First-principles data

With DFT (LDA), we obtain for tetragonal intermetallic Ta8In (space group I4/mmm, #139) a volume of 17.6 Å³ per atom. Calculations on tetragonal NbRbCs2OF5 (space group I4mm, #107) (ε_biax = +2% in the (100) plane) with DFT-r2SCAN yield a volume of 21.2 Å³ per atom. Calculations on tetragonal intermetallic FeGa4 (space group P4/mmm, #123) with DFT-PBEsol yield a volume of 16.4 Å³ per atom. With DFT-r2SCAN, we obtain for monoclinic intermetallic Co2CuAl4 (space group C2/m, #12) a volume of 13.5 Å³ per atom. Calculations on monoclinic WSSe (space group Pm, #6) (uniaxial [001] strain of +0.75%) with rev-vdW-DF2 yield a volume of 19.5 Å³ per atom. With DFT-PBEsol, we obtain for triclinic Zn2HgTe3 (zinc mercury telluride) (space group P1, #1) a volume of 26.8 Å³ per atom. With DFT-r2SCAN, we obtain for Zn7HgSe7Te (space group P3m1) (+2% uniaxial strain along [0001]) a volume of 24.5 Å³ per atom. With DFT-HSE06, we obtain for orthorhombic Zr3SiP (space group Cmcm, #63) a volume of 19.6 Å³ per atom. With DFT-HSE06, we obtain for rhombohedral RbScTe2 (rubidium scandium telluride) (space group R-3m, #166) a volume of 34.2 Å³ per atom. Calculations on orthorhombic MgCdHgTe3 (magnesium cadmium mercury telluride) (space group C222_1, #20) with SG4 yield a volume of 34.0 Å³ per atom. Calculations on ThCu2Sb2 (space group P-3m1) (+2.25% biaxial strain in the (0001) plane) with DFT-r2SCAN yield a volume of 24.3 Å³ per atom. Calculations on tetragonal tantalum monophosphide (TaP) (space group I4_1md, #109) (uniaxial [001] strain of +2%) with DFT-r2SCAN yield a volume of 15.9 Å³ per atom. With SevenNet-0 (machine-learned potential), we obtain for CrCo8 (space group I4/mmm) (+1.6% uniaxial strain along [100]) a volume of 10.7 Å³ per atom. With DFT-PBEsol, we obtain for tetragonal BaVNiP2 (barium vanadium nickel phosphide) (space group I-4m2, #119) (ε_biax = +1% in the (001) plane) a volume of 18.8 Å³ per atom. Calculations on orthorhombic Ta2Si2CGe3 (space group Cmm2, #35) with DFT-r2SCAN yield a volume of 17.4 Å³ per atom. Calculations on trigonal Li3AcAs2 (lithium actinium arsenide) (space group P-3m1, #164) with N12-SX yield a volume of 20.0 Å³ per atom. With DFT-PBEsol, we obtain for Hf2Co2Zn (space group P4/mbm) a volume of 15.0 Å³ per atom. With DFT-PBEsol, we obtain for rhombohedral Ni5CuSb2 (nickel copper antimonide) (space group R3m, #160) (R3m-ordered, unlike-pair fraction 25%) a volume of 13.4 Å³ per atom. With MACE-MPA-0 (machine-learned potential), we obtain for hexagonal DySH (space group P-6m2, #187) a volume of 15.2 Å³ per atom. Calculations on trigonal Ge4SiC (space group P3m1, #156) (pressurized to 15 GPa) with DFT-PBEsol yield a volume of 15.8 Å³ per atom. Calculations on rhombohedral magnesium aluminium oxide (MgAl2O4) (space group R3m, #160) (uniaxial [11-20] strain of -2.4%) with DFT-HSE06 yield a volume of 9.3 Å³ per atom. Measurements on unstrained MgAl2O4 (Fd-3m) find a volume of 9.42 Å³/atom (diffraction). With DFT-PBEsol, we obtain for monoclinic CuAgBiO3 (copper silver bismuth oxide) (space group Pc, #7) a volume of 13.9 Å³ per atom. With MS2, we obtain for tetragonal Y2LaO4I (space group P4/mmm, #123) a volume of 18.9 Å³ per atom. Calculations on hexagonal HfZr5N6 (hafnium zirconium nitride) (space group P-62m, #189) with DFT-r2SCAN yield a volume of 13.1 Å³ per atom.